ordered Ga0.5Al0.5P in P-4m2 by PW91 => volume 21 A^3/atom
Al2InPAs2 in I-4m2, +0.75% biaxial strain in the (001) plane by GFN1-xTB (tight binding) => volume 23 A^3/atom
PdZnF6 in R-3 by PBEsol => volume 12 A^3/atom; vs observed: volume = 12.10 Å³/atom (diffraction)
delta-SnAu by r2SCAN => volume 23 A^3/atom; vs observed: volume = 22.35 Å³/atom (diffraction)
Ti-Nb-Ta-Al compound TiNbTaAl5 in P4/mmm by revTPSS => volume 16 A^3/atom
Sc3Rh2Au in P-3m1 by PBEsol => volume 17 A^3/atom
purple plague (Al2Au) in Fm-3m by PBE => volume 19 A^3/atom; vs observed: volume = 18.00 Å³/atom (diffraction)
gamma-AlTi, 1 + 1 superlattice by CHGNet 0.3.0 (machine-learned potential) => volume 16 A^3/atom
Ru-Rh-Al compound RuRhAl2 in P4/mmm, 2 + 2 superlattice by PET-OMAD-S (machine-learned potential) => volume 13 A^3/atom
wurtzite AlN in P6_3mc, at 3 GPa by PBEsol => volume 10 A^3/atom; vs observed: AlN (P63mc) at ambient pressure: volume = 10.43 Å³/atom (diffraction)
NbVCO in P3m1 by PBE => volume 10 A^3/atom
ZnCdSeTe in P3m1 by PET-OMAD-S (machine-learned potential) => volume 28 A^3/atom